Simulation summary

PBEsol predicts that AgScSeS (R3m, no. 160) has a V/N of 19.7 Å3/atom.
PET-OMAD-S (machine-learned potential) gives TiW2Al6 (C222, no. 21) (at 6 GPa) a V/N of 14.8 Å3/atom.
MACE-MPA-0 (machine-learned potential) gives RhAu (I4_1/amd, no. 141) a V/N of 16.0 Å3/atom.
When NiTe2 (P-3m1) is measured, the volume is 22.94 Å³/atom (diffraction). LDA gives 1T-nickel ditelluride a V/N of 21.8 Å3/atom.
PET-OMat-S (machine-learned potential) gives MoCo2Ti (I4/mmm, no. 139) (at 5 GPa) a V/N of 12.7 Å3/atom.
rVV10 gives HgSnSeTe (Amm2, no. 38) a V/N of 30.3 Å3/atom.
MS1 predicts that NaCl3 (R-3m) (+1% uniaxial strain along [1-100]) (remark: doubtful: the cells may differ in a second way, such as a distortion that only some of them made, so their differences needn't come from the stated change) has a V/N of 29.0 Å3/atom.
PET-MAD-S 1.6 (machine-learned potential) gives CaPt2GaPb (P4/nmm, no. 129) (-1.6% equibiaxial strain in (001)) a V/N of 21.1 Å3/atom.
PET-OMat-S (machine-learned potential) gives MnPtCoSn (F-43m, no. 216) (at 4 GPa) a V/N of 15.1 Å3/atom.
PET-OMAD-S (machine-learned potential) predicts that Rb2SrCdBi2 (P-4m2, no. 115) has a V/N of 39.4 Å3/atom.
rVV10 gives C12O12Ru4S4 (I-43m, no. 217) a V/N of 16.0 Å3/atom.
PET-OMat-S+D3(BJ) (machine-learned potential) gives diphosphorus trisulfide (Pnma, no. 62) a V/N of 19.6 Å3/atom.